{"compound": "Pt₂YB", "space_group": "P6₂22", "method": "DFT (r2SCAN)", "mean linear thermal expansion (1000 K) [ppm/K]": 8.4, "mean linear thermal expansion (1300 K) [ppm/K]": 8.5}
{"compound": "NbSr₂N₃", "space_group": "C2/c", "method": "DFT (r2SCAN)", "mean linear thermal expansion (1000 K) [ppm/K]": 10.8, "mean linear thermal expansion (1300 K) [ppm/K]": 10.9}
{"compound": "AlCu₃", "space_group": "Pmmn", "method": "DFT (r2SCAN)", "mean linear thermal expansion (1000 K) [ppm/K]": 15.6}
{"compound": "Cd₈Te₇Se", "space_group": "F4̄3m", "method": "r2SCAN+rVV10", "mean linear thermal expansion (1000 K) [ppm/K]": 4.9, "mean linear thermal expansion (1300 K) [ppm/K]": 4.9}
{"compound": "Al4CO4", "space_group": "Cmc21", "method": "DFT (r2SCAN)", "mean linear thermal expansion (1000 K) [ppm/K]": 4.4, "mean linear thermal expansion (1300 K) [ppm/K]": 4.5}
{"compound": "YLa₃O₆", "space_group": "R3̄", "method": "DFT (r2SCAN)", "mean linear thermal expansion (1000 K) [ppm/K]": 8.6, "mean linear thermal expansion (1300 K) [ppm/K]": 8.6}
{"compound": "C40 WSi₂", "method": "DFT (r2SCAN)", "mean linear thermal expansion (1000 K) [ppm/K]": 8.2, "mean linear thermal expansion (1300 K) [ppm/K]": 8.3}
{"compound": "NiCoSi₄", "space_group": "P4/mmm", "method": "DFT (r2SCAN)", "mean linear thermal expansion (100 K) [ppm/K]": 2.9, "mean linear thermal expansion (200 K) [ppm/K]": 6.7, "mean linear thermal expansion (300 K) [ppm/K]": 8.3, "mean linear thermal expansion (400 K) [ppm/K]": 9.0, "mean linear thermal expansion (500 K) [ppm/K]": 9.4, "mean linear thermal expansion (700 K) [ppm/K]": 9.7}
{"compound": "BeGeSb2", "space_group": "I-42d", "method": "r2SCAN+rVV10", "mean linear thermal expansion (1000 K) [ppm/K]": 7.8, "mean linear thermal expansion (1300 K) [ppm/K]": 7.9}
{"compound": "ZnTe", "method": "r2SCAN+rVV10", "mean linear thermal expansion (100 K) [ppm/K]": 5.0, "mean linear thermal expansion (200 K) [ppm/K]": 7.6, "mean linear thermal expansion (300 K) [ppm/K]": 8.2, "mean linear thermal expansion (400 K) [ppm/K]": 8.4, "mean linear thermal expansion (500 K) [ppm/K]": 8.5, "mean linear thermal expansion (700 K) [ppm/K]": 8.6, "experiment": "linear thermal expansion coefficient 8.19 10⁻⁶/K (cubic, 283 K)"}
{"compound": "Al₅Gd₃O₁₂", "space_group": "Ia3̄d", "method": "DFT (r2SCAN)", "mean linear thermal expansion (1000 K) [ppm/K]": 8.5, "mean linear thermal expansion (1300 K) [ppm/K]": 8.7}
{"compound": "rutile GeO2", "space_group": "P42/mnm", "method": "DFT (r2SCAN)", "mean linear thermal expansion (1000 K) [ppm/K]": 7.6, "mean linear thermal expansion (1300 K) [ppm/K]": 7.8}
{"compound": "Mo₂Se₃S", "space_group": "P3m1", "method": "r2SCAN+rVV10", "mean linear thermal expansion (1000 K) [ppm/K]": 8.5, "mean linear thermal expansion (1300 K) [ppm/K]": 8.5}
{"compound": "GaO", "space_group": "P4₁2₁2", "method": "DFT (r2SCAN)", "mean linear thermal expansion (1000 K) [ppm/K]": 1.9, "mean linear thermal expansion (1300 K) [ppm/K]": 2.0}
{"compound": "normal spinel In₂MgS₄", "method": "DFT (r2SCAN)", "mean linear thermal expansion (100 K) [ppm/K]": 4.0, "mean linear thermal expansion (200 K) [ppm/K]": 7.5, "mean linear thermal expansion (300 K) [ppm/K]": 8.6, "mean linear thermal expansion (400 K) [ppm/K]": 9.1, "mean linear thermal expansion (500 K) [ppm/K]": 9.3, "mean linear thermal expansion (700 K) [ppm/K]": 9.5}
{"compound": "YLaO₃", "space_group": "Ibca", "method": "DFT (r2SCAN)", "mean linear thermal expansion (100 K) [ppm/K]": 2.7, "mean linear thermal expansion (200 K) [ppm/K]": 5.9, "mean linear thermal expansion (300 K) [ppm/K]": 7.2, "mean linear thermal expansion (400 K) [ppm/K]": 7.8, "mean linear thermal expansion (500 K) [ppm/K]": 8.1, "mean linear thermal expansion (700 K) [ppm/K]": 8.3, "experiment": "YLaO3 (Pnma): linear thermal expansion coefficient 11.1 10⁻⁶/K (doped with 10 mol% Sr, dry air, dilatometry)"}
{"compound": "cubic Mg₂Si", "method": "DFT (r2SCAN)", "mean linear thermal expansion (1000 K) [ppm/K]": 15.3}
{"compound": "AlFe₂B₂ MAB phase", "method": "DFT (r2SCAN)", "mean linear thermal expansion (100 K) [ppm/K]": 2.3, "mean linear thermal expansion (200 K) [ppm/K]": 5.5, "mean linear thermal expansion (300 K) [ppm/K]": 7.2, "mean linear thermal expansion (400 K) [ppm/K]": 8.1, "mean linear thermal expansion (500 K) [ppm/K]": 8.6, "mean linear thermal expansion (700 K) [ppm/K]": 9.0, "experiment": "linear thermal expansion coefficient 13.5 10⁻⁶/K (polycrystal, 295 to 1348 K, dilatometry)"}
{"compound": "Cu2InGaSe4", "space_group": "I-4", "method": "DFT (r2SCAN)", "mean linear thermal expansion (100 K) [ppm/K]": 5.4, "mean linear thermal expansion (200 K) [ppm/K]": 8.6, "mean linear thermal expansion (300 K) [ppm/K]": 9.4, "mean linear thermal expansion (400 K) [ppm/K]": 9.7, "mean linear thermal expansion (500 K) [ppm/K]": 9.8, "mean linear thermal expansion (700 K) [ppm/K]": 10.0}
{"compound": "BaSi4O9", "space_group": "P-6c2", "method": "DFT (r2SCAN)", "mean linear thermal expansion (1000 K) [ppm/K]": 5.0, "mean linear thermal expansion (1300 K) [ppm/K]": 5.1}
{"compound": "RhScSr₃O₆", "space_group": "R3̄c", "method": "DFT (r2SCAN)", "mean linear thermal expansion (100 K) [ppm/K]": 5.6, "mean linear thermal expansion (200 K) [ppm/K]": 9.3, "mean linear thermal expansion (300 K) [ppm/K]": 10.9, "mean linear thermal expansion (400 K) [ppm/K]": 11.6, "mean linear thermal expansion (500 K) [ppm/K]": 12.0, "mean linear thermal expansion (700 K) [ppm/K]": 12.4}
{"compound": "Sc₄GeTe₃", "space_group": "Cmmm", "method": "DFT (r2SCAN)", "mean linear thermal expansion (1000 K) [ppm/K]": 13.7, "mean linear thermal expansion (1300 K) [ppm/K]": 13.9}
{"compound": "ZnMg₃Se₄", "space_group": "P4̄3m", "method": "r2SCAN+rVV10", "mean linear thermal expansion (100 K) [ppm/K]": 1.5, "mean linear thermal expansion (200 K) [ppm/K]": 4.9, "mean linear thermal expansion (300 K) [ppm/K]": 6.0, "mean linear thermal expansion (400 K) [ppm/K]": 6.4, "mean linear thermal expansion (500 K) [ppm/K]": 6.6, "mean linear thermal expansion (700 K) [ppm/K]": 6.8}
{"compound": "GaSb", "method": "r2SCAN+rVV10", "mean linear thermal expansion (1000 K) [ppm/K]": 6.9, "mean linear thermal expansion (1300 K) [ppm/K]": 6.9}
{"compound": "ZrGe₂", "space_group": "Cmcm", "method": "DFT (r2SCAN)", "mean linear thermal expansion (1000 K) [ppm/K]": 10.8, "mean linear thermal expansion (1300 K) [ppm/K]": 10.8}
{"compound": "B3 BeTe", "method": "DFT (r2SCAN)", "mean linear thermal expansion (1000 K) [ppm/K]": 10.6, "mean linear thermal expansion (1300 K) [ppm/K]": 10.7}
{"compound": "LaRhIn", "space_group": "P-62m", "method": "DFT (r2SCAN)", "mean linear thermal expansion (100 K) [ppm/K]": 12.3, "mean linear thermal expansion (200 K) [ppm/K]": 13.9, "mean linear thermal expansion (300 K) [ppm/K]": 14.2, "mean linear thermal expansion (400 K) [ppm/K]": 14.3, "mean linear thermal expansion (500 K) [ppm/K]": 14.4, "mean linear thermal expansion (700 K) [ppm/K]": 14.5}
{"compound": "V₅Se₄", "space_group": "C2/m", "method": "DFT (r2SCAN)", "mean linear thermal expansion (100 K) [ppm/K]": 8.0, "mean linear thermal expansion (200 K) [ppm/K]": 12.0, "mean linear thermal expansion (300 K) [ppm/K]": 13.1, "mean linear thermal expansion (400 K) [ppm/K]": 13.5, "mean linear thermal expansion (500 K) [ppm/K]": 13.7, "mean linear thermal expansion (700 K) [ppm/K]": 13.8}
{"compound": "Zn₄TeSe₃", "space_group": "P4̄3m", "method": "r2SCAN+rVV10", "mean linear thermal expansion (100 K) [ppm/K]": 4.1, "mean linear thermal expansion (200 K) [ppm/K]": 7.0, "mean linear thermal expansion (300 K) [ppm/K]": 7.8, "mean linear thermal expansion (400 K) [ppm/K]": 8.1, "mean linear thermal expansion (500 K) [ppm/K]": 8.2, "mean linear thermal expansion (700 K) [ppm/K]": 8.3}
{"compound": "Al₄SrO₇", "space_group": "C2/c", "method": "DFT (r2SCAN)", "mean linear thermal expansion (1300 K) [ppm/K]": 5.8}
{"compound": "AlTi₂C MAX phase", "method": "DFT (r2SCAN)", "mean linear thermal expansion (100 K) [ppm/K]": 2.6, "mean linear thermal expansion (200 K) [ppm/K]": 5.5, "mean linear thermal expansion (300 K) [ppm/K]": 6.8, "mean linear thermal expansion (400 K) [ppm/K]": 7.4, "mean linear thermal expansion (500 K) [ppm/K]": 7.8, "mean linear thermal expansion (700 K) [ppm/K]": 8.1, "experiment": "linear thermal expansion coefficient 8.1 10⁻⁶/K (average over a and c axes, X-ray diffraction)"}
{"compound": "Ti₂GeSi₃", "space_group": "C222₁", "method": "DFT (r2SCAN)", "mean linear thermal expansion (100 K) [ppm/K]": 4.6, "mean linear thermal expansion (200 K) [ppm/K]": 8.9, "mean linear thermal expansion (300 K) [ppm/K]": 10.4, "mean linear thermal expansion (400 K) [ppm/K]": 11.0, "mean linear thermal expansion (500 K) [ppm/K]": 11.3, "mean linear thermal expansion (700 K) [ppm/K]": 11.6}